DFT results

Pb5Mg2Se2Te5 (#160), ε_biax = +0.5% in the (0001) plane
functional: HSE06
lattice constant a: 4.427 Å
lattice constant c: 75.83 Å
density: 7.277 g/cm³
mean distance to the nearest neighbour: 3.078 Å
shortest distance from Se to its first shell of neighbours: 2.887 Å
longest distance from Se to its first shell of neighbours: 3.141 Å

Y2Pd3ZnSi4 (#115), ε_biax = +2% in the (001) plane
functional: r2SCAN
lattice constant a: 4.170 Å
lattice constant c: 9.966 Å
density: 6.466 g/cm³
mean distance to the nearest neighbour: 2.569 Å
shortest distance from Y to its first shell of neighbours: 3.159 Å
longest distance from Y to its first shell of neighbours: 3.270 Å

K2CuC2O6 (#43), at 3 gigapascals
functional: r2SCAN
lattice constant a: 11.05 Å
lattice constant b: 17.83 Å
lattice constant c: 5.752 Å
density: 3.068 g/cm³
mean distance to the nearest neighbour: 1.579 Å
shortest distance from O to its first shell of neighbours: 1.253 Å
experiment: K2CuC2O6 (Fdd2) at ambient pressure: density 2.79 g/cm³ (single crystal); K2CuC2O6 (Fdd2): a = 11.425, b = 17.658, c = 6.154 Å (diffraction, on the paper's own axes)

ZrPt6Al (#123)
functional: r2SCAN
lattice constant a: 3.972 Å
lattice constant c: 7.860 Å
density: 17.25 g/cm³
mean distance to the nearest neighbour: 2.771 Å

ZrMn2Pd9 (#123)
functional: PBEsol
lattice constant a: 3.904 Å
lattice constant c: 11.62 Å
density: 10.86 g/cm³
mean distance to the nearest neighbour: 2.725 Å

Ti3AuIn2 (#123), ε_biax = +3% in the (001) plane
functional: r2SCAN
lattice constant a: 3.069 Å
lattice constant c: 11.92 Å
density: 8.431 g/cm³
mean distance to the nearest neighbour: 2.917 Å
shortest distance from In to its first shell of neighbours: 2.997 Å
longest distance from In to its first shell of neighbours: 3.069 Å

C8H10ClN3O (#2), at 1 gigapascals
functional: r2SCAN+D3(BJ)
lattice constant a: 6.863 Å
lattice constant b: 8.208 Å
lattice constant c: 8.433 Å
density: 1.550 g/cm³
mean distance to the nearest neighbour: 1.136 Å
shortest distance from N to its first shell of neighbours: 1.021 Å

Co2Pt (#63), ε_[100] = -1.2%, uniaxial
functional: PBEsol
lattice constant a: 7.760 Å
lattice constant b: 4.478 Å
lattice constant c: 4.160 Å
density: 14.38 g/cm³
mean distance to the nearest neighbour: 2.525 Å
shortest distance from Co to its first shell of neighbours: 2.518 Å